Calculated properties

potassium osmium fluoride KOsF6 in R-3, (11-20) surface plane, 7.5 Å film / DFT (r2SCAN) / electron affinity χ: 5.92 eV
intermetallic Nb2RuAl3 in P6_3/mmc / LDA (VWN) (remark: doubtful: the average over energy may be far from the value at the Fermi level itself, and can even change the other way) / N(E) within ~0.4 eV of EF: 0.672 states/eV per atom
intermetallic YbHg2, (11-20) thin film, about 10 Å thick / DFT (r2SCAN) / WF: 3.89 eV
(010)-oriented Ca6SeTe5 surface in C2/m, 13.2 Å film / hybrid DFT (HSE06) / calculated Eg^dir: 2.322 eV
(10-11)-oriented intermetallic Fe2Ir3 surface in R-3m, 4.6 Å film / DFT (r2SCAN) / WF: 4.93 eV
(11-20)-oriented MgZn2SSe2 surface in P3m1, 8.0 Å film / DFT-PBEsol / surface energy γ: 0.41 J m⁻²
(100)-oriented Cs2MoOF5 surface in I4mm, 6.4 Å film / hybrid DFT (HSE06) / ionization potential: 5.78 eV
In3Au4Sb3Bi2 in Cm, neutral Au vacancy (next to 3 Bi and 5 Sb), 36-atom cell / DFT-PBEsol / N(E) within ~0.4 eV of EF: 0.409 states/eV per atom
hafnium oxide HfO2 in Pca2_1, W substitutional on Hf, 1 in 8 / hybrid DFT (HSE06) (remark: doubtful: it includes the strain energy of another functional's geometry) / substitution energy: 6.48 eV
Sb2STe2 in Pm / rVV10 / lowest Γ-point phonon frequency excluding acoustic modes (imaginary reported as negative): 38.13 cm⁻¹
barium zinc oxide Ba2ZnO3 in C2/c, Mn substitutional on Zn, 1 in 4 / WC / total spin moment ms of the cell: 5 Bohr magnetons
copper molybdenum bromide Cu2MoBr6, nanosheet / HISS / electron affinity χ: 5.95 eV
Zr2FeAl3 in R-3m, neutral Zr-on-Fe antisite, 24-atom cell / PBEsol+DMFT / largest persistent d-electron local moment in the paramagnet: 1.115 Bohr magnetons / largest instantaneous d-shell moment m_inst: 2.024 Bohr magnetons
sillimanite (Al2SiO5) / DFT (LDA) / calculated max. energy gap near EF: 5.082 eV / calculated energy gap between occupied and unoccupied states: 5.082 eV; vs experiment: band gap 9.1 eV (single crystal, XPS valence edge plus core-level electron energy loss onset)
Mn4GaC2As in P-6m2, (11-20) surface, 5.8 Å film / DFT (LDA) (remark: doubtful: it includes the strain energy of another functional's geometry) / surface energy γ: 2.32 J m⁻²
SnPtS2Se2, neutral Se vacancy (next to 1 Pt and 2 Sn) in a sheet, 36-atom cell / hybrid DFT (HSE06) / calculated max. energy gap near EF: 1.733 eV / calculated energy gap between occupied and unoccupied states: 1.733 eV
B1 MgSe, Hf substitutional on Mg, 1 in 16 / DFT (r2SCAN) / substitution energy: 2.47 eV
fluorite CaF2, Mn substitutional on Ca, 1 in 8 / r2SCAN+rVV10 / substitution energy: 4.29 eV
hafnium niobium nitride Hf3NbN4 in R-3m / DFT (r2SCAN) (remark: doubtful) / N(E) within ~0.4 eV of EF: 0.328 states/eV per atom
Ti2N2S in P6_3/mmc, Sb substitutional on S, 1 in 6 / revTPSS / N(E) within ~0.4 eV of EF: 0.177 states/eV per atom
Hf2Pt9Ga in P4/mmm / optB88-vdW / N(E) within ~0.4 eV of EF: 0.377 states/eV per atom
1T-ZrTe2 / HSE06+D3(BJ) / N(E) within ~0.4 eV of EF: 0.217 states/eV per atom
(0001)-oriented rhombohedral In2O3 surface, 7.3 Å film / WC / ionization potential: 7.24 eV; vs experiment: In2O3 (Ia-3): ionisation energy 8.15 eV
VCoPtPd in I-4m2, Ir substituting for Co, 1 in 8 / r2SCAN+rVV10 (remark: doubtful) / substitution energy: -0.28 eV